Computed values

orthorhombic Nd₃GaO₆ (space group Cmc2₁, No. 36); r²SCANh; formation enthalpy -3.33 eV atom⁻¹
triclinic CrZr₂O₆ (space group P1̄, No. 2); r²SCAN+U; theoretical E_gap 0.32 eV
monoclinic Cu₂SnSe₂S (space group Cc, No. 9); HSE; theoretical smallest valence-to-conduction band separation at the same k-point 0.52 eV; ρ_calc 5.36 g/cm^3
BeSnAsP (space group Cc); r²SCAN; theoretical E_gap 1.01 eV
CaMg2Ga2N4 (space group Cm); r²SCANh (remark: without LO-TO splitting); highest-frequency Γ mode without LO–TO splitting 765 cm-1
hexagonal indium monotelluride (space group P6₃/mmc, No. 194); r²SCAN+rVV10; r2SCAN-BTE κl ∥ a at room temperature 7.75 W/(m K); κph(300 K) parallel to b from the Peierls–Boltzmann equation at the r²SCAN level 7.75 W/(m K); r2SCAN BTE lattice thermal conductivity along c at room temperature 1.32 W/(m K); Λ50 at room temperature (phonon BTE, r2SCAN) 105.8 nm; isotope-pure κph at room temperature, averaged over directions (BTE, r2SCAN) 5.69 W/(m K); four-phonon contribution to the total scattering rate of heat-carrying phonons at room temperature (BTE, r2SCAN) 18.0 %; vs measured: InTe (I4/mcm): thermal conductivity 1 W/(m K) (300 K), thermal conductivity 1.2 W/(m K) (single crystal, along c, 300 K, less the electrons' part, PPMS thermal transport option)
cubic LiTiIrAl (space group F4̄3m, No. 216); r²SCAN; ρ_calc 8.11 g/cm^3; formation energy with respect to competing phases -59 meV/atom; cohesive energy Ec 5.03 eV atom⁻¹; density of states at the Fermi level 0.80 per eV per atom
tetragonal In₂GeSe (space group I4̄2d, No. 122); r²SCAN+rVV10; highest principal lattice thermal conductivity (LTC) at room temperature from an r2SCAN phonon BTE calculation 6.53 W/(m K)
Sr2N (space group R-3m); phonons alone in r²SCAN, at 300 K; conduction-electron mean free path at room temperature calculated with r2SCAN plus any correction for spin-orbit interaction 44.4 nm; resistivity due to phonon scattering at room temperature, calculated with the r2SCAN functional and any correction for spin-orbit interaction 8.51 μΩ-cm
tetragonal Co₄Be₃B (110) (space group P4/mmm, No. 123); GGA-PBEsol; surface energy 3.11 J m-2
triclinic Mn₅VO₈ (space group P1̄, No. 2); r²SCAN+U; formation enthalpy -2.16 eV atom⁻¹
tetragonal CuCd₂GaTe₄ (101) (space group I4̄2m, No. 121); r²SCAN+rVV10; surface energy 0.49 J m-2
rhombohedral ScNbNi₂Sn₂ (space group R3m, No. 160); Boltzmann equation in r²SCAN+rVV10; relative coherence contribution to the lattice thermal conductivity at room temperature (BTE, r2SCAN) 1.00 %; highest-to-lowest directional ratio of lattice thermal conductivity κl at room temperature obtained by solving the BTE with r2SCAN force constants 1.17; 300 K lattice thermal conductivity (LTC) in the lowest-κ direction from r2SCAN Boltzmann transport calculations 11.18 W/(m K); r2SCAN BTE mode-averaged phonon linewidth normalized by frequency at room temperature 0.60 %; average lattice thermal conductivity at room temperature from the Boltzmann transport equation with r2SCAN 12.47 W/(m K); orientationally averaged lattice contribution to the thermal conductivity for a crystallite size of 20 nm at room temperature (vdW-corrected r2SCAN) 3.8 W/(m K)
K2Sb4S7 (space group C2/c); r²SCAN; electronic part of the relative permittivity at the r²SCAN level 6.58
pyrite-type palladium pernitride (space group Pa3̄, No. 205); r²SCAN; G 41 GPa; Young's modulus (Y) 103 GPa
rhombohedral Gd₆WO₁₂ (space group R3̄, No. 148); HSE; formation enthalpy -3.33 eV atom⁻¹; vs measured: Gd6WO12 (phase not stated): formation enthalpy -6410.3 kJ/mol, or -3.4968 eV/atom (298 K)
A-site-ordered perovskite SmCu₃Fe₄O₁₂; Meep, on r²SCAN; wire-grid extinction ratio (ER) at λ = 365 nm 14.3 dB; wire grid polarizer transmission (365 nm) 63 %
rhombohedral La₄Ti₃O₁₂ (space group R3̄, No. 148); r²SCAN; highest principal lattice thermal conductivity (LTC) at room temperature from an r2SCAN phonon BTE calculation 2.85 W/(m K)
CdCN2 (space group R-3m); DD-r²SCANH with spin-orbit coupling; theoretical E_gap 4.53 eV
tetragonal zinc cyanamide (space group I4̄2d, No. 122); r²SCAN with the gap of HSE06, with independent particles; extinction coefficient k of the film at 532 nm 0.00; real part of the film's complex refractive index at 532 nm 1.90
tetragonal tristrontium aluminate (space group I4/mmm, No. 139); HSE; birefringence at 193 nm from the HSE06 band structure 0.048; index of refraction at λ = 193 nm (HSE06) 2.02
cubic LiY₄Al₃ (space group Im3̄m, No. 229); r²SCAN; incompressibility 60 GPa
Ti3MnFe2Co2 (space group R-3m); r²SCAN; incompressibility 163 GPa
tetragonal Ba₃OTe₂ (space group P4/nmm, No. 129), wavelength: 248, thickness: 2000, diameter: 80, bias: 5, gap: HSE06, bands: semilocal; AMSET (on r²SCAN's bands); electron mobility in the photodiode 21.1 cm2/V·s; μh (photodiode) 9.9 cm2/V·s